Task: estimate the PBEsol result for LiMnAs (space group P4/nmm) (-0.5% biaxial strain in the (001) plane).
Answer: cell parameter a 4.051 Å, lattice parameter c 6.087 Å, volumetric mass density 4.547 g/cm³, ⟨d$_{NN}$⟩ 2.512 Å, shortest center-to-vertex distance in the Mn coordination polyhedron 2.467 Å and first-shell Mn bond distance (max.) 2.467 Å
As measured, unstrained LiMnAs (LiMnP type, P4/nmm) has a density of 4.02 g/cm³ (measured density). As measured, unstrained LiMnAs (P4/nmm) has a = 4.262 Å (10 K, neutron powder diffraction).